DFT results

## Pd5SiAs (P4/mmm)
LDA results
heat of formation: -0.4 eV atom⁻¹

## Ti4PN2S (P-6m2)
PBEsol results
heat of formation: -1.7 eV atom⁻¹

## TiPdNiIn (F-43m)
r²SCAN+rVV10 results
heat of formation: -0.5 eV atom⁻¹

## SnInAg (I4mm)
LDA results
heat of formation: 0.0 eV atom⁻¹

## Pt3Ti5 (P4/mmm)
PBEsol results
heat of formation: -0.7 eV atom⁻¹

## Cd6STe5 (C222)
r²SCAN-L results
remark: doubtful: it includes the strain energy of another functional's geometry
heat of formation: -0.6 eV atom⁻¹

## CsVCl6 (F-43m)
PBEsol results
heat of formation: -1.3 eV atom⁻¹

## HfZrPb2O6 (R3m)
SevenNet-0 (machine-learned potential) results
heat of formation: -2.5 eV atom⁻¹

## In3PAsSb (Cm)
SevenNet-0 (machine-learned potential) results
heat of formation: -0.2 eV atom⁻¹

## Ti2CSb (R-3m)
LAK results
heat of formation: -0.6 eV atom⁻¹

## Sn4Ge3Si3 (R3m)
HSE06 results
heat of formation: 0.1 eV atom⁻¹

## Ge2Bi2Te5 (R3m)
rev-vdW-DF2 results
heat of formation: -0.2 eV atom⁻¹
experimental value: Ge2Bi2Te5 (P-3m1): formation enthalpy = -210 kJ/mol (powder, 298 K, EMF of concentration cells)

## ZnAuMo (P4mm)
MS1 results
heat of formation: 0.1 eV atom⁻¹

## CuPt4 (I4/m)
HSE06 results
heat of formation: -0.1 eV atom⁻¹

## InAgCl4 (I-4)
r²SCAN+D3(BJ) results
remark: doubtful: it includes the strain energy of another functional's geometry
heat of formation: -1.1 eV atom⁻¹

## ZrSi2C3 (Imm2)
PBEsol results
heat of formation: -0.1 eV atom⁻¹

## Ga3AgSr2 (Pmm2)
optB88-vdW results
remark: doubtful: it relaxed to a cell whose proportions differ from the given one's by over 8%
heat of formation: -0.5 eV atom⁻¹

## TaTi2Sb (P4/mmm)
TPSS results
heat of formation: -0.4 eV atom⁻¹

## La3Y3Mg2InAl3 (Imm2)
r2SCAN results
heat of formation: -0.4 eV atom⁻¹

## LaBr2I (Cmcm)
HSE06 results
remark: doubtful: it relaxed to a cell whose proportions differ from the given one's by over 8%
heat of formation: -2.1 eV atom⁻¹

## ZnRbSbI6 (P312)
SCAN results
remark: doubtful: it includes the strain energy of another functional's geometry
heat of formation: -0.9 eV atom⁻¹

## Ag2CuAsS4 (I-4)
LDA results
remark: doubtful: it includes the strain energy of another functional's geometry
heat of formation: -0.2 eV atom⁻¹

## NbNi2 (I4/mmm)
r2SCAN results
heat of formation: -0.2 eV atom⁻¹

## GaCd2CsSe4 (I-42m)
r²SCAN+D4 results
remark: doubtful: it includes the strain energy of another functional's geometry
heat of formation: -0.8 eV atom⁻¹